{"compound": "SiC(100) surface", "space_group": "No. 40", "system": "t_film = 8.6 Å", "observed": "SiC (hexagonal, P63mc): mean surface energy 3 J/m²", "method": "AM05", "remark": "doubtful: it includes the strain energy of another functional's geometry", "surface energy σ [J m-2]": 0.62}
{"compound": "Cr2AsSb(100) surface", "space_group": "No. 31", "system": "t_film = 7.3 Å", "method": "DFT-PBEsol", "E_vac − EF [eV]": 4.59}
{"compound": "Al6AsP2Sb3", "space_group": "No. 8", "method": "PW91", "average electron effective mass [m₀]": 0.14}
{"compound": "NbSiAs", "system": "slab model of the (100) surface, about 10 Å thick, with gallium in place of the outermost arsenic", "method": "DFT (LDA)", "density of states N(E) averaged over approximately EF ± 0.2 eV [states/eV per atom]": 0.756}
{"compound": "SnSi2N4", "space_group": "P21/m", "system": "(010) surface, 4.6 Å film", "method": "DFT-PBEsol", "EA [eV]": 5.68}
{"compound": "C", "space_group": "No. 12", "system": "neutral hydrogen at an interstitial site, 36-site supercell", "method": "rev-vdW-DF2", "net magnetic moment of the simulation cell (spin only) [Bohr magnetons]": 1, "maximum local spin moment [Bohr magnetons]": 0.345}
{"compound": "PbSi5C6", "space_group": "No. 6", "method": "PW91", "calculated largest eigenvalue gap in the neighborhood of the Fermi level [eV]": 0.732, "calculated energy gap between occupied and unoccupied states [eV]": 0.732}
{"compound": "Zr2SSe3", "space_group": "No. 8", "system": "nanosheet, 2L", "method": "MACE-MPA-0+D3(BJ) (machine-learned potential)", "cleaving energy [J m-2]": 0.44}
{"compound": "HfZrN2", "space_group": "No. 187", "system": "neutral hafnium vacancy defect, pure-element reservoirs, 36-atom supercell", "method": "MACE-MPA-0 (machine-learned potential)", "ΔEf [eV]": 3.49}
{"compound": "CoPd(11-20) surface", "space_group": "No. 187", "system": "t_film = 6.6 Å", "method": "DFT-PBEsol", "surface energy σ [J m-2]": 2.13}
{"compound": "HfZr3O8", "space_group": "No. 38", "system": "neutral oxygen vacancy defect (site 1 of 6), pure-element reservoirs, 24-atom supercell", "method": "DFT (LDA)", "remark": "doubtful: it includes the strain energy of another functional's geometry", "ΔEf [eV]": 6.77}
{"compound": "HfZrBr8", "space_group": "No. 3", "method": "optB88-vdW", "mean atomic volume [Å³ per atom]": 32.1}
{"compound": "Au3AgIn", "space_group": "P3m1", "system": "(11-20) surface, 9.2 Å film", "method": "DFT-PBEsol", "E_vac − EF [eV]": 4.73}
{"compound": "baddeleyite-type TiO2", "space_group": "No. 14", "observed": "density 4.72 g/cm³ (akaogiite)", "method": "DFT-PBEsol", "lattice parameter a [angstrom]": 4.788, "b-axis lattice constant [angstrom]": 4.871, "unit-cell edge length c [angstrom]": 5.006, "crystallographic density Dx [g/cm³]": 4.614, "average nearest-neighbor distance [angstrom]": 1.917, "angle β between the conventional lattice vectors a and c [deg]": 100.0}
{"compound": "V2AlB2", "space_group": "Cmmm", "method": "DFT-PBEsol", "magnetic moment per atom [Bohr magnetons per atom]": 0.15}
{"compound": "TaNbC2", "space_group": "No. 187", "system": "antimony incorporated on the niobium sublattice, 1/8 substitution", "method": "MACE-MPA-0 (machine-learned potential)", "substitution energy [eV]": 4.70}
{"compound": "rutile-type PdF2", "space_group": "P42/mnm", "system": "(001) surface, 8.7 Å film", "method": "DFT-PBEsol", "average nearest-neighbor distance [angstrom]": 2.028, "extent of the slab's atomic coordinates along the surface normal [angstrom]": 6.740, "min. internuclear distance [angstrom]": 1.990}
{"compound": "Cd2SeTe", "space_group": "No. 156", "system": "neutral cadmium vacancy defect (site 2 of 6), 36-site supercell", "method": "DFT-PBE", "mean outward displacement of first-shell atoms from the defect site [angstrom]": -0.300, "maximum host-atom displacement [angstrom]": 0.305}
{"compound": "HfTiNbN3(110) surface", "space_group": "No. 107", "system": "t_film = 4.4 Å", "method": "DFT-PBEsol", "surface energy σ [J m-2]": 1.50}
{"compound": "LiNbS3", "space_group": "No. 161", "method": "DFT (LDA)", "orientationally averaged effective hole mass (harmonic average) [m₀]": 0.722}
{"compound": "Rb5CuSe3", "space_group": "P31m", "method": "DFT (r2SCAN)", "lattice parameter a [angstrom]": 9.022, "unit-cell edge length c [angstrom]": 5.106}
{"compound": "Ga2PAs", "space_group": "No. 31", "observed": "Ga2PAs (alloy, F-43m): band gap 2.0 eV (300 K)", "method": "HSE06@PBE", "calculated band gap [eV]": 1.91}
{"compound": "HfTiGe2Si2(100) surface", "space_group": "No. 5", "system": "t_film = 8.8 Å", "method": "DFT-PBE", "E_vac − EF [eV]": 4.07}
{"compound": "cubic HgTe(110) surface", "space_group": "No. 216", "system": "t_film = 11.5 Å", "method": "DFT (r2SCAN)", "average nearest-neighbor distance [angstrom]": 2.801, "extent of the slab's atomic coordinates along the surface normal [angstrom]": 9.715, "min. internuclear distance [angstrom]": 2.778}